First-principles data

According to r2SCAN meta-GGA, AuCaSb (P63mc) (ε_biax = +2.4% in the (10-10) plane) (remark: doubtful: the k-mesh, or the interpolation on it, may be too coarse) has an average DOS within approximately ±0.2 eV of the Fermi level of 0.057 states/eV per atom. According to DFT-LDA, ReW2SSe5 (Cm) (ε_biax = -3% in the (001) plane) has an average DOS within approximately ±0.2 eV of the Fermi level of 0.323 states/eV per atom. At the HSE06+D3(BJ) level, WTaSSe3 (P-3m1) (remark: without LO-TO splitting) shows a highest-frequency Γ mode without LO–TO splitting of 432 cm⁻¹. According to GGA-PBEsol, VNa3SSe3 (R3m) has a volume of 42.3 Å³/atom. According to HSE06 hybrid DFT, Sn2Cu2Rb3Cs (Pm) has a computed bandgap energy of 0.00 eV. According to GGA-PBEsol, Al2InYO6 (Cm) has a static dielectric constant of 53.9. At the HISS level, In3LaMg4 (P4/mmm) shows a computed bandgap energy of 0.00 eV. According to r2SCAN meta-GGA, AgCuAl2O4 (P-6m2) has an electron band mass of 0.78 m0. According to r2SCAN meta-GGA, CuSr2O2I (R-3m) (-2.4% biaxial strain in (0001), no Poisson relaxation) has a computed minimum direct band gap of 2.863 eV. Experiment gives HgO (Pnma) at ambient pressure a band gap of 2.19 eV (powder, photoconductivity). According to HSE06 hybrid DFT, rock-salt HgO (Fm-3m) (at 16 GPa) has a computed bandgap energy of 0.00 eV. According to PBEsol+D3(BJ), RbCsH2 (P4/mmm) has a Θ_D (elastic) of 214.4 K. At the GGA-PBEsol level, MgLi2SiS4 (I-4) (+2% biaxial strain in (001), no Poisson relaxation) shows an average in-plane normal stress (+ tensile, − compressive) of 1.636 GPa.